Simulation summary

| formula | symmetry | system | theory | remark | result | experiment |
|---|---|---|---|---|---|---|
| Cd₅S₂Se₂Te | I4̄m2, no. 119 | -1.5% uniaxial strain along [001] | DFT-PBEsol | - | hole effective mass (harmonic mean over directions) 0.174 m₀; strain energy 0.454 meV per atom; uniaxial stress (+ tensile, − compressive) -0.343 GPa | - |
| Al₃As₂Sb | I4̄m2, no. 119 | - | PBE+D3(BJ) | - | hole effective mass (harmonic mean over directions) 0.215 m₀; VRH shear modulus G 35.74 GPa; E_Hill 90.82 GPa; c11 121.5 GPa; c12 27.26 GPa | - |
| FeScCl₆ | - | free-standing 2D crystal, -1% biaxial strain in its plane | PW91 | doubtful | hole effective mass (harmonic mean over directions) 3.839 m₀ | - |
| LiLuH₂F₂ | R3m, no. 160 | - | mBJ | doubtful | hole effective mass (harmonic mean over directions) 3.889 m₀ | - |
| AlCsSe₂ | Fd3̄m, no. 227 | - | DFT-PBEsol | doubtful | hole effective mass (harmonic mean over directions) 0.783 m₀ | - |
| NbTaLi₂O₆ | R3, no. 146 | +0.8% biaxial strain in the (0001) plane | DFT (LDA) | - | hole effective mass (harmonic mean over directions) 2.172 m₀ | - |
| CdZnTe2 | Cm | +3% biaxial strain in the (001) plane | DFT-r2SCAN | - | hole effective mass (harmonic mean over directions) 0.309 m₀; ⟨σ_∥⟩ (tension positive) 1.781 GPa | - |
| SnSb₂O₆ | R3, no. 146 | - | PBE+D3(BJ) | - | hole effective mass (harmonic mean over directions) 2.459 m₀; VRH shear modulus G 17.25 GPa; E_Hill 46.11 GPa; c11 71.80 GPa; c12 56.99 GPa | - |
| pseudobrookite-type magnesium dititanate | - | +1% biaxial strain in the (100) plane | SCAN | doubtful | hole effective mass (harmonic mean over directions) 1.116 m₀ | - |
| GaIn₃TeSe₃ | Cm, no. 8 | +1% uniaxial strain along [001] | PBE+D3(BJ) | doubtful: the gap is so narrow that the bands may be inverted | hole effective mass (harmonic mean over directions) 0.091 m₀ | - |
| MgZnO2 | P-3m1 | +2.4% uniaxial strain along [11-20] | optB86b-vdW+U | doubtful | hole effective mass (harmonic mean over directions) 1.415 m₀ | - |
| rhombohedral molybdenum disulfide | - | - | PBE+D3(BJ) | - | hole effective mass (harmonic mean over directions) 0.682 m₀ | MoS2 (2H, P63/mmc): hole mass 0.8 m_e (in the basal plane, 20 K, ARPES) |